At the r2SCAN+rVV10 level, Cr4Sb2P3 in #12 shows a ρ of 5.77 g/cc, an energy above the convex hull of competing phases of 111 meV per atom, a cohesive energy of the solid of 3.78 eV/atom and a total density of states (TDOS) at EF of 0.35 per eV per atom.

At the r2SCAN+U level, Ti3Ru2Ir3Si2O20 in Cmmm shows a V/N of 9.9 Å3/atom.

At the r2SCAN+rVV10 level, Sn2RuSe6 in #156 shows a V/N of 24.1 Å3/atom.

According to DFT (r2SCAN), SrMo2O6 in #2 (nonmagnetic calculation) has a calculated E_gap of 0.00 eV.

According to DFT (r2SCAN), Mg3MoN4 in #12 has a V/N of 10.4 Å3/atom.

According to DFT (PBEsol), CaVN2 in #166 has an elastic shear modulus of 135 GPa and a Young's modulus of elasticity of 328 GPa.

At the DFT (r2SCAN) level, 3C-gallium(III) phosphide shows a ρ of 4.13 g/cc, an energy above the convex hull of competing phases of -459 meV per atom and a cohesive energy of the solid of 3.64 eV/atom. When it is measured, the density is 4130 kg/m³ (cubic -43m) and the cohesive energy is 3.61 eV per atom (with the zero-point energy taken out).

At the DFT (r2SCAN) level, CaCdO2(110) surface in #123 shows a VBM depth below vacuum of 4.21 eV.

At the DFT (r2SCAN) level, Sm2Cr2Co15 in #166 shows an incompressibility of 145 GPa.

According to DFT (r2SCAN), MgMn2Zn in Fm-3m has an elastic shear modulus of 40 GPa and a Young's modulus of elasticity of 102 GPa.

According to PBEsol+DMFT at 600 K with a fixed double counting, Ca2MnAl3 in P63/mmc has a magnetic-ion contribution to the states at the poorer edge of the DMFT gap (0 if there is no gap or a wide band sets it) of 0.00 % and a mean long-time local moment on manganese in dynamical mean-field theory of 3.28 μB.

According to r2SCAN+DMFT at 600 K, paramagnetic, In2Tc2O7 in #227 (double counting: following, bands: r2scan, kelvin: 600) has a long-lived local magnetic moment (DMFT) of 2.64 μB and a DMFT local moment μ_loc (instantaneous) of 2.88 μB.